First-principles data

- tetragonal zirconia: PBE conduction-band effective mass 0.82 m_0
- CdGeN2 (cadmium germanium nitride) (P3m1): PBEsol formation energy 0.23 eV atom⁻¹
- MoTaS4 (P-6m2), Sb incorporated on the Mo sublattice (Sb_Mo), 1 of 4 replaced: PBE+D3(BJ) (remark: doubtful) electronic density of states near the Fermi level (within about 0.4 eV) 0.451 states/eV per atom
- Zn2BeSSe2 (11-20) (P3m1), 7.6 Å thick film: HSE06 ionization energy 6.50 eV
- In2SeS (P3m1), sheet, 2 layers: PBE+D3(BJ) hole eff. mass (directional harmonic avg.) 2.599 m_0
- Mo3NbHf2N6 (P-62m): PET-OMat-S (machine-learned potential) formation energy -0.91 eV atom⁻¹
- ZrSb, slab model of the (001) surface, ≈8-Å-thick layer: r²SCAN work function φ 3.93 eV
- CoMn (P4/mmm): PBEsol electronic density of states near the Fermi level (within about 0.4 eV) 1.336 states/eV per atom, spin polarisation near the Fermi level 20.57 %, isotropic shear modulus μ (Hill approximation) 183.4 GPa, Young's modulus (Voigt–Reuss–Hill average) 452.8 GPa, maximum site-projected spin moment 0.802 μB, Poisson's ratio from the Hill-averaged bulk and shear moduli 0.235
- Pb2TeS (P4/mmm): PBEsol mixing energy relative to PbTe and PbS in the Fm-3m structure 86.47 meV atom⁻¹
- C49 titanium disilicide, neutral vacancy on the Ti sublattice (V_Ti), 30-atom host supercell: r²SCAN electronic density of states near the Fermi level (within about 0.4 eV) 0.263 states/eV per atom
- NbTa2Si6 (C222), Zr incorporated on the Nb sublattice (Zr_Nb), 1 of 4 replaced: PBE cell parameter a 4.825 Å, lattice constant b 8.345 Å, cell length c 6.626 Å, doped-site bond distance d_avg, averaged over the 10 nearest neighbours 2.748 Å, relative variation of the volume per atom 0.956 %
- MgScGaO4 (R3m), (11-20) surface, 4.9 Å film: PBE ionization energy 5.65 eV
- alpha-quartz silica (0001) (P3121), 9.1 Å thick film: LDA calculated lowest direct bandgap 3.849 eV; vs experimental value: bulk SiO2 (P42/mnm): optical gap 8.75 eV (single crystal, 290 K, optical absorption threshold)
- Bi2ScLiO7 (C2), N incorporated on the O sublattice (N_O) (site 3 of 4), dopant: N, 4.76%: PBE cell parameter a 7.288 Å, lattice constant b 7.954 Å, cell length c 5.445 Å, doped-site bond distance d_avg, averaged over the 2 nearest neighbours 2.213 Å, relative variation of the volume per atom 0.663 %
- VAlC2 (11-20) (R3m), 8.1 Å thick film: PBE calculated VBM–CBM gap 0.66 eV
- Mo4SeTe7 (P3m1): r2SCAN+rVV10 cell parameter a 3.516 Å, cell length c 28.14 Å